Calculated properties

We ran EAM (force field) on Ni3PtFe (Imm2) and found that its Hill shear modulus is 60.79 GPa, its Hill-averaged Young's modulus is 164.0 GPa, its ν_H is 0.349, its polycrystalline longitudinal elastic wave velocity v_l is 4.601 km s⁻¹, its aggregate shear-wave velocity V_S is 2.216 km s⁻¹ and its Θ_D (elastic) is 329.0 K. When Sc2IrCo (P4/mmm) is calculated with PET-OMat-S (machine-learned potential), the lowest optical phonon frequency at Γ (imaginary shown as negative) is 127.4 cm^-1. When CaSnO3 (Pm-3m) is measured, the volume is 10.97 Å³/atom (diffraction). When calcium tin oxide (I4/mcm) is calculated with SevenNet-0 (machine-learned potential), the atomic volume is 13 A^3/atom. When NiPd2Ti5Si8 (Pm) ((001)-plane biaxial strain: +2%) is calculated with PET-OMat-S (machine-learned potential), the E_strain is 7.857 meV/atom and the mean biaxial stress (tension positive) is 4.142 GPa. When Ni3CoSe4 (P-43m) is calculated with r²SCAN, the magnetization M is 0.2 Bohr magnetons per atom. When CuAg4CoW2 (P4/mmm) is calculated with TM, the DOS within ~0.2 eV of E_F is 1.082 states/eV per atom. When magnesium sulphide (P3m1) is calculated with HSE06, the computed E_gap is 4.5 eV. We ran r²SCAN on Cu5NiPt4 (P4/mmm) (under biaxial strain of +2% in the (001) plane, other dimensions fixed) (remark: doubtful) and found that its DOS within ~0.2 eV of E_F is 0.920 states/eV per atom, its electron spin polarization in an energy window around E_F is -31.93 % and its maximum site-projected spin moment is 0.537 Bohr magnetons. When Sn2CaS3 (P-3m1) (at 1.5 GPa) is calculated with PBEsol, the atomic volume is 23 A^3/atom. When PbScIO6 (P312) is calculated with r²SCAN (remark: doubtful: two programs disagree under PBEsol), the k (589 nm) is 0.000. When K2CaSe2 (P-3m1) (under biaxial strain of +1.6% in the (10-10) plane, other dimensions fixed) is calculated with PBEsol (remark: doubtful), the hole eff. mass (directional harmonic avg.) is 2.233 m0. We ran PBEsol on NiMoNb2Ti2 (P4mm) ((110)-plane biaxial strain: +1.5%) and found that its atomic volume is 16 A^3/atom. In the lab, NiYb2BaO5 (Immm) shows a = 3.745, b = 5.707, c = 11.04 Å (diffraction, on the paper's own axes). When NiYb2BaO5 (Immm) is calculated with HSE06, the cell length a is 3.729 Å, the unit-cell edge length b is 5.658 Å, the c is 11.13 Å, the theoretical density is 8.799 g/cm^3, the mean nearest-neighbour distance is 2.177 Å and the shortest center-to-vertex distance in the Ni coordination polyhedron is 1.864 Å. We ran rev-vdW-DF2 on Np4O4IBr3 (I4mm) and found that its magnetization M is 1.3 Bohr magnetons per atom. When InCuCa2O3S (P4/nmm) is calculated with r²SCAN, the ΔE_f is -2.0 eV atom⁻¹. When rubidium hexafluorobromate(V) (R-3m) is calculated with LDA, the Hill shear modulus is 13.28 GPa, the Hill-averaged Young's modulus is 35.29 GPa, the C11 is 60.98 GPa, the C12 is 27.31 GPa and the C13 is 20.69 GPa. In the lab, C6H18SSi2 (C2/c) at ambient pressure shows a volume of 10.43 Å³/atom (100 K, diffraction). When C6H18SSi2 (C2/c) (at 2 GPa) is calculated with rVV10, the atomic volume is 9 A^3/atom. We ran HSE12 on La4BiAs2Te (P2/m) (remark: without LO-TO splitting) and found that its top zone-centre optical mode is 165 cm^-1. When W2B3 (Cmcm) (on the lattice of Cr2B3) is calculated with HSE06, the DOS within ~0.2 eV of E_F is 0.259 states/eV per atom. When AgRuF6 (R-3) ([0001] axis strained uniaxially by -1.2%) is calculated with HSE06 (remark: doubtful), the electron effective mass m* is 4.17 m0. When CrHf2Pd (Fm-3m) is calculated with r²SCAN, the DOS within ~0.2 eV of E_F is 0.592 states/eV per atom, the Hill shear modulus is 62.00 GPa, the Hill-averaged Young's modulus is 165.3 GPa, the C11 is 273.0 GPa, the C12 is 110.8 GPa and the C44 is 51.74 GPa. When InNa5F8 (C2/m) (lattice fixed to that of Ag5InF8) is calculated with HSE06+BSE, the binding energy of the lowest zero-momentum exciton is 2.199 eV, the first bright exciton energy E_X is 4.826 eV and the real part of the complex refractive index at 589 nm with excitonic effects is 1.414. When AuFe2Zr3 (P4/mmm) is calculated with HSE06, the atomic volume is 17 A^3/atom. Measurements on Cu2HgSnSe4 (I-42m) find a volume of 24.25 Å³/atom (diffraction). We ran r²SCAN on stannite Cu2HgSnSe4 (I-42m) and found that its atomic volume is 25 A^3/atom.